According to DFT-HSE06, AlGaN2 (space group P3m1) (2 + 2 superlattice) has a theoretical band gap of 4.15 eV.
According to DFT-HSE06, CMgZn (space group P4/nmm) (1 + 1 superlattice) has a theoretical band gap of 1.52 eV.
At the r2SCAN+D3(BJ)-ATM level, Cu4Pd3Pt3 (space group P2/m) (1 + 1 superlattice) shows a theoretical band gap of 0.00 eV.
In the lab, TiS2 (P-3m1) shows a band gap of 0.2 eV (approximate, degenerate semiconductor). According to DFT-HSE06, TiS2 (space group R-3m) has a theoretical band gap of 0.57 eV.
According to DFT-HSE06, Sr4CaCdN2Bi2 (space group P4/mmm) (2 + 2 superlattice) has a theoretical band gap of 0.00 eV.
At the DFT-HSE06 level, ZrTiTe2 (space group P-6m2) (3 + 3 superlattice) shows a theoretical band gap of 0.00 eV.
According to DFT-r2SCAN, Cs2MnCdBr6 (space group P-6m2) (2 + 2 superlattice) (remark: not the ground state) has a theoretical band gap of 2.81 eV.
According to LAK, FeMoV6 (space group Pm-3) has a theoretical band gap of 0.00 eV.
According to DFT (LDA), HfSe3Ti (space group P2_1/m) has a theoretical band gap of 0.00 eV.
At the r2SCAN+rVV10 level, Ga2SSe2 (space group I4_1md) shows a theoretical band gap of 2.22 eV.
As measured, Bi2O3 (α, monoclinic, P21/c) has a band gap of 2.85 eV. According to GW (G0W0 from HSE06), Bi2O3 (space group P-3m1) has a theoretical band gap of 1.99 eV.
According to DFT-HSE06, AgRh2 (space group P-3m1) has a theoretical band gap of 0.00 eV.
According to DFT-HSE06, BaCaO4 (space group Cmmm) (1 + 1 superlattice) has a theoretical band gap of 4.26 eV.
According to DFT (LDA), IrMgZn (space group Amm2) has a theoretical band gap of 0.00 eV.
At the DFT-HSE06 level, Co2CrMoTi4 (space group P4/mmm) (1 + 1 superlattice) shows a theoretical band gap of 0.00 eV.
According to DFT-HSE06, Cd2HgSe2Te (space group Imm2) has a theoretical band gap of 0.71 eV.
At the optB86b-vdW level, CaNiPdGeSi (space group P4/nmm) (1 + 1 superlattice) shows a theoretical band gap of 0.00 eV.
At the LC-ωPBE level, CuPt-ordered AlAs2Ga (space group R3m) shows a theoretical band gap of 6.15 eV.
At the M06-SX level, W2SiGe3 (space group Amm2) shows a theoretical band gap of 0.00 eV.
At the HSE12s level, GeLa2Lu2OSi (space group P4/mmm) (2 + 2 superlattice) shows a theoretical band gap of 0.00 eV.
According to DFT-PBEsol, TaW3 (space group Immm) has a theoretical band gap of 0.00 eV.
According to HSE12s, AlInPt (space group P4/nmm) (1 + 1 superlattice) has a theoretical band gap of 0.00 eV.
According to DFT-HSE06, AuCaCoSi2 (space group I-4m2) has a theoretical band gap of 0.00 eV.
According to BLYP, Co4CuMnSn2 (space group P4/mmm) (2 + 2 superlattice) has a theoretical band gap of 0.00 eV.
At the evGW0@PBEsol level, BiInO3 (space group P63/mmc) shows a theoretical band gap of 1.89 eV.
At the rMS-RPBEl level, BaCaIn2Sb4Sr (space group P2_1/m) (2 + 2 superlattice) shows a theoretical band gap of 0.00 eV.
Experimentally, Fe2SiTi (full Heusler L2_1, Fm-3m) has a band gap of 0.4 eV (film, 300 K, optical absorption). According to LC-ωPBE, Fe2SiTi (space group Fm-3m) (remark: doubtful: differences from other cells or methods may come from unequal k-meshes, smearings or other settings) has a theoretical band gap of 6.68 eV.
According to r2SCAN+D3(BJ), GaSn2Y2 (space group Immm) has a theoretical band gap of 0.00 eV.
According to DFT-r2SCAN, ZrNi2SiGe (space group I4mm) (1 + 1 superlattice) has a theoretical band gap of 0.00 eV.
At the DFT-HSE06 level, RhSr2 (space group Fm-3m) shows a theoretical band gap of 0.00 eV.
At the DFT-PBEsol level, At4BaSr (space group P-3m1) (1 + 1 superlattice) shows a theoretical band gap of 2.78 eV.
According to TASK, AlAuCuSc4Zn (space group R3m) (1 + 1 superlattice) has a theoretical band gap of 0.00 eV.